DFT results

Task: estimate the r2SCAN+D3 result for CuSiO3·H2O (R-3).
Answer: calculated smallest direct gap 1.85 eV
Measurements on it find a band gap of 3.8 eV (rhombohedral dioptase, hexahydrate, powder, 300 K, UV-VIS reflectance).

Q: What does PBE0 give for pyrophanite (MnTiO3) (R-3) (on the r2SCAN+U structure)?
A: The calculated smallest direct gap is 4.40 eV.

Task: estimate the HSE06 result for Tl2TeI6 (P2_1/c).
Answer: calculated smallest direct gap 2.35 eV
When it is measured, the optical gap is 1.47 eV (optical).

Task: estimate the mBJ result for Bi2Ba3TeO9 (P-3c1) (r²SCAN-relaxed geometry).
Answer: calculated smallest direct gap 3.10 eV

Task: estimate the PBE result for Er2Ba3P4S16 (Pbcn) (remark: 4f levels left out).
Answer: calculated smallest direct gap 2.39 eV

Task: estimate the PBE0 result for ReK2H9 (P-62m).
Answer: calculated smallest direct gap 7.28 eV

Q: What does B3LYP give for Eu2O6S (C2/c)?
A: The calculated smallest direct gap is 2.82 eV.

Task: estimate the r2SCANh result for Bi2Sr2O5 (Pnma).
Answer: calculated smallest direct gap 3.35 eV

Task: estimate the r2SCAN result for VLaI5O16 (P2_1/c).
Answer: calculated smallest direct gap 1.57 eV

Task: estimate the CAM-B3LYP result for monoclinic GaTlSe2 (C2/c) (geometry from r2SCAN plus rVV10 nonlocal correlation).
Answer: calculated smallest direct gap 4.33 eV

Q: What does B3LYP give for orthorhombic As2O5?
A: The calculated smallest direct gap is 3.57 eV.

Task: estimate the PBE0 result for β-UO3.
Answer: calculated smallest direct gap 4.14 eV
Experimentally, it has a band gap of 2.17 eV (experimental value quoted from Idriss).

Task: estimate the HISS result for ZnBaOS (Cmcm) (r²SCAN-relaxed geometry).
Answer: calculated smallest direct gap 4.35 eV

Q: What does vdW-DF3-opt2 give for wurtzite ZnS?
A: The calculated smallest direct gap is 2.04 eV.
When it is measured, the band gap is 3.91 eV (2H, 2 K, gap at Gamma).

Task: estimate the B3LYP result for cubic BAs (r²SCAN-relaxed geometry).
Answer: calculated smallest direct gap 4.57 eV
In experiments on it, the smallest direct gap is 4.12 eV (298 K, ellipsometry).

Q: What does r2SCAN0 give for AuI (P4_2/ncm)?
A: The calculated smallest direct gap is 4.12 eV.

Q: What does LC-ωPBE give for orthorhombic GeS (geometry from r2SCAN plus rVV10 nonlocal correlation)?
A: The calculated smallest direct gap is 5.97 eV.
In the lab, it shows a smallest direct gap of 1.6 eV (single crystal, room-temperature absorption).

Q: What does PBE0 give for orthorhombic LuFeO3 (Pnma)?
A: The calculated smallest direct gap is 4.46 eV.
In the lab, LuFeO3 (Pnma) shows an optical gap of 2.06 eV (orthorhombic perovskite, powder, direct-transition Tauc fit, UV-vis absorbance).

Task: estimate the BLYP result for n = 2 Ruddlesden–Popper Ti2Sr3O7.
Answer: calculated smallest direct gap 2.18 eV

Task: estimate the HSE06+D3 result for monoclinic WZnO4.
Answer: calculated smallest direct gap 4.56 eV

Q: What does G0W0 from HSE06 give for Ba2YInSe5 (Cmc21) (on the r2SCAN+rVV10 structure)?
A: The calculated smallest direct gap is 2.69 eV.
In experiments on it, the band gap is 2.31 eV (powder, diffuse reflectance).

Q: What does mBJ give for cubic CsSnCl3 (Pm-3m) (on the r2SCAN+rVV10 structure)?
A: The calculated smallest direct gap is 1.38 eV.
Experiment gives it a band gap of 2.83 eV (cubic perovskite, powder, 300 K, UV-visible diffuse reflectance).

Q: What does DD-RSH-CAM with spin-orbit coupling give for pyrochlore Ta2Sn2O7 (r²SCAN-relaxed geometry)?
A: The calculated smallest direct gap is 2.58 eV.

Q: What does r2SCANh give for corundum-type Ta2Mg4O9?
A: The calculated smallest direct gap is 5.77 eV.